Simulation summary

1. LiGe₃P₃ [P4/m, no. 83]: r2SCAN+rVV10, with faces that a learned potential relaxed and DFT didn't formation energy of a 5 nm particle, from slabs that a learned potential relaxed and DFT didn't -0.048 eV per atom
2. ZrNi [Pnma, no. 62]: r2SCAN volume 16.6 Å³/atom; vs experimental value: ZrNi (Cmcm): volume = 16.65 Å³/atom (diffraction)
3. B-Ta2O5 [C2/c]: HSE06 calculated least direct gap 4.94 eV, calculated band gap with spin-orbit coupling 4.70 eV; vs experimental value: Ta2O5 (Amm2): band gap = 4.0 eV (powder, diffuse reflectance); Ta2O5 (phase not stated): band gap = 4.0 eV (approximate)
4. Ba2PF [R-3m]: HSE06 calculated least direct gap 1.82 eV, calculated band gap with spin-orbit coupling 1.73 eV